Simulation summary

BaCr2P2 (I4/mmm) / GGA-PBE / volume 19.4 Å³ per atom
CsPaF6 (R-3) / GGA-PBEsol / ρ_calc 4.99 g cm⁻³
B2 CoFe / GGA-PBE / ρ_calc 8.28 g cm⁻³ / formation energy with respect to competing phases -7 meV atom⁻¹ / cohesive energy of the solid 5.03 eV/atom / electronic density of states at the Fermi level N(E_F) 0.72 per eV per atom; vs experiment: density = 8.23 g/cm³ (wairauite, calculated from X-ray cell)
CoFeO2(OH)2 (P21/c) / Slack's formula on r²SCAN+U's elastic constants / lattice thermal conductivity at 300 K from the Slack model 18.7 W m-1 K-1
Hf2RhPd2Si2 (Pbam) / GGA-PBE / largest local moment 0.06 μB / magnetization 0.03 T / magnitude of the spin polarization at the Fermi level 29 % / FM stabilisation energy against the most favourable competing order 1 meV per magnetic atom
GeLiMnNi (F-43m, No. 216) / r²SCAN / formation energy from the elements -0.26 eV/atom
NiHfF6 (R-3) / r²SCAN+U / volume 14.1 Å³ per atom
rubidium hexafluoroniobate (RbNbF6) (P-6m2, No. 187) / the learned potential PET-MAD, at its own relaxed structure and not DFT's / equilibrium volume predicted by a machine-learned interatomic potential 17.88 Å³ per atom / MLIP formation energy (MLIP-relaxed structures) -3.303 eV/atom / ΔE_MLIP vs. competing phases (all phases MLIP-relaxed) 119 meV atom⁻¹
Pt5P2 (C2/c), no spin / GGA-PBE / ρ_calc 14.95 g cm⁻³ / cohesive energy of the solid 5.27 eV/atom / electronic density of states at the Fermi level N(E_F) 0.32 per eV per atom
FeCoIr2 (Pmm2) / r²SCAN / formation energy from the elements -0.07 eV/atom
barium indium tantalate (Ba2InTaO6) (R-3m, No. 166) / r²SCAN / magnetic moment 0.00 μ_B/atom
MgFe2O4 (R3m), element: Fe / r²SCAN / range of ⁵⁷Fe Mössbauer isomer shifts across sites 0.09 mm/s / ΔE_Q(⁵⁷Fe) 0.43 mm/s
AlCa2MnO5 (Pnma, No. 62) / r²SCAN+U (remark: the magnetic order is undecided) / magnetic moment 0.44 μ_B/atom
Mn2TiO6 (Pm) / r²SCAN+rVV10 / volume 10.0 Å³ per atom
B4C2La (I4/mmm, No. 139) / r²SCAN / modulus of rigidity 207.9 GPa / Young modulus 476 GPa
corundum-type vanadium trioxide / r²SCAN+U / calculated bandgap energy 0.74 eV; vs experiment: V2O3 (C2/c): band gap = 0.6 eV (at an unstated temperature)
Ag2FeO4Zn (P2/m, No. 10) / r²SCAN / formation energy from the elements -1.02 eV/atom
orthorhombic perovskite strontium stannate (Pnma, No. 62) / r²SCAN / ρ_calc 6.37 g cm⁻³ / formation energy with respect to competing phases -39 meV atom⁻¹ / cohesive energy of the solid 5.20 eV/atom; vs experiment: density = 6.56 g/cm³ (orthorhombic, powder, X-ray density)
CsBe2(BO3)F2 (R32) / HSE / magnetic moment 0.00 μ_B/atom
F3H4NNi (I4/mcm, No. 140) / r²SCAN / magnetic moment 0.00 μ_B/atom
aluminium oxyfluoride (AlOF) (Pmmn, No. 59) / r²SCAN+rVV10 / formation energy from the elements -3.54 eV/atom
BeMnTi (Cmcm, No. 63) / GGA-PBE / formation energy from the elements -0.23 eV/atom
Ag2BeO4Si (I-4, No. 82) / GGA-PBEsol / volume 11.0 Å³ per atom
BiCuO4Pd (C2/c, No. 15) / r²SCAN+rVV10 / incompressibility 161 GPa
NaCrAs (P4/nmm) / r²SCAN+rVV10 / largest local moment 3.08 μB / magnetization 0.00 T / magnitude of the spin polarization at the Fermi level 0.0 % / FM stabilisation energy against the most favourable competing order -148.3 meV per magnetic atom
potassium tetrafluorozincate (K2ZnF4) (I4/mmm, No. 139) / r²SCAN+rVV10 / volume 15.0 Å³ per atom; vs experiment: volume = 15.42 Å³/atom (diffraction)
NaScSe2 (R-3m, No. 166) / r²SCAN / r2SCAN-calculated ε_inf 6.28
Co9H4Ni7 (P-3m1, No. 164) / r²SCAN / calculated bandgap energy 0.00 eV
CoCs2P2 (Cmcm, No. 63) / r²SCAN (remark: the magnetic order is undecided) / magnetic moment 0.00 μ_B/atom
Cs3NiO2(CO3) (P-1) / r²SCAN+U / ρ_calc 4.23 g cm⁻³ / formation energy with respect to competing phases 18 meV atom⁻¹
Li4Eu2InSb (R-3m) / r²SCAN / volume 21.9 Å³ per atom
Au2Pd5Tl (P4/mmm, No. 123) / GGA-PBE / ρ_calc 13.96 g cm⁻³ / formation energy with respect to competing phases 0 meV atom⁻¹ / cohesive energy of the solid 3.47 eV/atom / electronic density of states at the Fermi level N(E_F) 0.62 per eV per atom